Calculated properties

Q: What does PBE give for Ti6CoAs4 (space group C2/m)?
A: The highest spin moment of any atom is 0.000 Bohr magnetons.

Task: estimate the PBE+U result for NaLi2FeO3 (space group P42/mnm).
Answer: highest spin moment of any atom 3.010 Bohr magnetons

Q: What does PBE+U give for SrCr2SiO6 (space group Cc)?
A: The highest spin moment of any atom is 2.980 Bohr magnetons.

Q: What does PBEsol give for TiVP4O14 (space group P1)?
A: The highest spin moment of any atom is 0.985 Bohr magnetons.

Q: What does PBE give for cubic K2ReBr6 (space group Fm-3m) (+2% biaxial strain in the (111) plane) (remark: not the ground state)?
A: The highest spin moment of any atom is 1.940 Bohr magnetons, the ΔE vs. the undeformed cell is 1.529 meV/atom and the mean in-plane stress σ∥ (positive = tensile) is 0.342 GPa.

Task: estimate the PBE result for La6Co12PdZn4 (space group Im-3m).
Answer: highest spin moment of any atom 1.020 Bohr magnetons

Task: estimate the PBE+U result for Fe3NO4F3 (space group R3).
Answer: highest spin moment of any atom 3.750 Bohr magnetons

Q: What does r2SCAN give for Ni2BiGaO5 (space group Cmcm)?
A: The highest spin moment of any atom is 1.690 Bohr magnetons.

Q: What does HSE03 give for HgMnS2 (space group P3m1) (remark: not the ground state)?
A: The highest spin moment of any atom is 4.505 Bohr magnetons.

Q: What does PBE+U give for AgNiMo2O8 (space group C2/c)?
A: The highest spin moment of any atom is 1.790 Bohr magnetons.

Q: What does PBEsol give for La2RuAlO6 (space group Fm-3m) (remark: doubtful)?
A: The highest spin moment of any atom is 0.440 Bohr magnetons.

Task: estimate the PBE+U result for Eu2Mo3Re (space group P63/mmc).
Answer: highest spin moment of any atom 6.670 Bohr magnetons

Q: What does PBE give for a sheet of VSe2 (keeping the TaSe2 lattice)?
A: The highest spin moment of any atom is 1.134 Bohr magnetons.

In the lab, CrF3 (R-3c) shows an ordered moment of 3 μB (rhombohedral VF3 type, for Cr, neutron diffraction).
Task: estimate the PBEsol+U result for CrF3 (space group R-3c).
Answer: highest spin moment of any atom 2.860 Bohr magnetons

Q: What does PBE+U give for LaMn2PbO6 (space group R32)?
A: The highest spin moment of any atom is 3.700 Bohr magnetons.

Task: estimate the PBE result for MgFeCr4O8 (space group Imm2) (+1.5% [100] uniaxial strain, lateral dimensions fixed).
Answer: highest spin moment of any atom 3.442 Bohr magnetons, ΔE vs. the undeformed cell 1.870 meV/atom and uniaxial stress (+ tensile, − compressive) 4.229 GPa

Task: estimate the r2SCAN result for WV2MoO10 (space group P-4) (+2% [100] uniaxial strain, lateral dimensions fixed).
Answer: highest spin moment of any atom 0.983 Bohr magnetons, ΔE vs. the undeformed cell 1.622 meV/atom and uniaxial stress (+ tensile, − compressive) 2.321 GPa

In experiments on MnTiO3 (R3c), the ordered moment is 3.9 μB (for Mn, 2 K, neutron diffraction).
Task: estimate the PBEsol+U result for MnTiO3 (space group R3c).
Answer: highest spin moment of any atom 4.103 Bohr magnetons

Task: estimate the PBE result for MgMn4O8 (space group R-3m) (ferromagnetic (11-20) planes stacked antiferromagnetically).
Answer: highest spin moment of any atom 3.699 Bohr magnetons

As measured, unstrained MnPSe3 (layered rhombohedral, R-3) has an ordered moment of 4.666 μB (powder, for Mn, 15 K, neutron magnetic PDF).
Q: What does HSE06 give for MnPSe3 (space group C2/m) (on the lattice of MnPS3)?
A: The highest spin moment of any atom is 4.361 Bohr magnetons.

Task: estimate the PBE+U result for HfVO4 (space group Cmmm).
Answer: highest spin moment of any atom 1.041 Bohr magnetons

In the lab, unstrained KFeCl3 (Pnma) shows an ordered moment of 4.1 μB (for Fe, 4.2 K, neutron diffraction).
Task: estimate the PBEsol result for KFeCl3 (space group Pnma) (+1.5% isotropic strain within the (010) plane).
Answer: highest spin moment of any atom 3.411 Bohr magnetons, ΔE vs. the undeformed cell 0.911 meV/atom and mean in-plane stress σ∥ (positive = tensile) 0.693 GPa

Q: What does r2SCAN give for K2MnP2O7 (space group P-42_1m)?
A: The highest spin moment of any atom is 4.530 Bohr magnetons.

Task: estimate the WC result for KLaRu2O6 (space group P4/mmm) (remark: doubtful).
Answer: highest spin moment of any atom 0.182 Bohr magnetons

When V2O3 (R-3c) is measured, the ordered moment is 1.2 μB (for V).
Q: What does r2SCAN+rVV10 give for corundum-type V2O3 (space group R-3c)?
A: The highest spin moment of any atom is 1.881 Bohr magnetons.

Task: estimate the PBEsol result for a sheet of ReSTe (keeping the NbSTe lattice) (remark: doubtful).
Answer: highest spin moment of any atom 0.082 Bohr magnetons

When H2FeO2 (P-3m1) is measured, the ordered moment is 3.5 μB (for Fe, 10 K, neutron powder diffraction).
Task: estimate the HSE06 result for brucite-type H2FeO2.
Answer: highest spin moment of any atom 3.533 Bohr magnetons

Task: estimate the PBE result for Ti2Ta2Ni2B (space group I-4m2).
Answer: highest spin moment of any atom 0.000 Bohr magnetons

Q: What does PBEsol give for AgCrSeTe (space group R3m) (+3% biaxial strain in the (0001) plane)?
A: The highest spin moment of any atom is 3.002 Bohr magnetons, the ΔE vs. the undeformed cell is 10.68 meV/atom and the mean in-plane stress σ∥ (positive = tensile) is 2.530 GPa.

Task: estimate the LDA result for a sheet of Mn2AsPS6 (in-plane strain: +6%, biaxial).
Answer: highest spin moment of any atom 3.689 Bohr magnetons

Experimentally, unstrained FeI3O9 (P63) has an ordered moment of 4.08 μB (for Fe, 1.6 K, neutron powder diffraction).
Task: estimate the optB88-vdW result for FeI3O9 (space group P6_3) ([0001] axis strained uniaxially by +2.4%) (remark: not the ground state; doubtful).
Answer: highest spin moment of any atom 3.922 Bohr magnetons

Task: estimate the PBEsol result for AgCrO2 (space group C2/m) (-1% biaxial strain in the (100) plane).
Answer: highest spin moment of any atom 2.642 Bohr magnetons, ΔE vs. the undeformed cell 1.941 meV/atom and mean in-plane stress σ∥ (positive = tensile) -2.599 GPa